{"formula": "Sc2Ta3Ge4", "sg": "Pnma, orthorhombic", "xc": "r²SCAN", "E_form [eV per atom]": -0.7}
{"formula": "KPtAs", "sg": "P213, cubic", "xc": "r²SCAN", "E_form [eV per atom]": -0.7}
{"formula": "L21 Ru2FeSi", "xc": "r²SCAN", "E_form [eV per atom]": -0.5}
{"formula": "WCr2", "sg": "I4/mmm", "case": "no spin", "xc": "r²SCAN", "E_form [eV per atom]": 0.2}
{"formula": "Mg6GaSn2", "sg": "P-62m, hexagonal", "xc": "OFR2", "E_form [eV per atom]": -0.2}
{"formula": "Ba5Si8O21", "sg": "C2/c, monoclinic", "xc": "r²SCAN+rVV10", "E_form [eV per atom]": -3.2}
{"formula": "Bi31RhO32Se16", "sg": "P4mm, tetragonal", "xc": "r²SCAN", "E_form [eV per atom]": -1.0}
{"formula": "Ag4CuF5", "sg": "I4/m, tetragonal", "xc": "r²SCAN", "E_form [eV per atom]": -1.3}
{"formula": "AgMnF4", "sg": "P21/c, monoclinic", "xc": "r²SCAN+U", "E_form [eV per atom]": -2.3}
{"formula": "langasite Ba3Fe3NbSi2O14", "xc": "HSE06", "E_form [eV per atom]": -2.7}
{"formula": "Sc15IrW16N48", "sg": "P1, triclinic", "xc": "r²SCAN", "E_form [eV per atom]": -1.0}
{"formula": "TbP3S6", "sg": "P21/m", "xc": "r²SCAN+rVV10", "E_form [eV per atom]": -0.6}
{"formula": "W3Mo", "sg": "Fm-3m", "xc": "PBEsol", "E_form [eV per atom]": 0.0}
{"formula": "CuCd2InS4", "sg": "I-4, tetragonal", "xc": "r²SCAN+rVV10", "E_form [eV per atom]": -0.7}
{"formula": "ThNbGe", "sg": "I4/mmm, tetragonal", "xc": "r²SCAN", "E_form [eV per atom]": -0.6}
{"formula": "Sc6O", "sg": "P-31m, trigonal", "xc": "PBEsol", "E_form [eV per atom]": -0.9}
{"formula": "PrPa2O6", "sg": "Immm, orthorhombic", "xc": "r²SCAN", "E_form [eV per atom]": -3.9}
{"formula": "SnIrSe", "sg": "P21/c, monoclinic", "xc": "r²SCANh", "E_form [eV per atom]": -0.5}
{"formula": "ZrAl", "sg": "Fm-3m", "case": "no spin", "xc": "r²SCAN", "E_form [eV per atom]": 0.0, "expt.": "ZrAl (Cmcm): formation enthalpy = -106 kJ/mol (Knudsen effusion)"}
{"formula": "ordered CuAlTe0.5Se1.5", "sg": "C2, monoclinic", "xc": "r²SCANh", "E_form [eV per atom]": -0.7}
{"formula": "SrPd6Al4", "sg": "P-6m2", "xc": "r²SCAN", "E_form [eV per atom]": -0.8}
{"formula": "Ho5AsTe5", "sg": "C2/m, monoclinic", "xc": "r²SCAN+rVV10", "E_form [eV per atom]": -1.7}
{"formula": "MgMn5O8", "sg": "I-4m2", "xc": "HSE06", "E_form [eV per atom]": -2.1}
{"formula": "slaked lime (Ca(OH)2)", "sg": "P21/c, monoclinic", "xc": "r²SCAN", "E_form [eV per atom]": -2.0, "expt.": "Ca(OH)2 (P-3m1): formation enthalpy = -986.09 kJ/mol (single crystal, 298.15 K, solution calorimetry)"}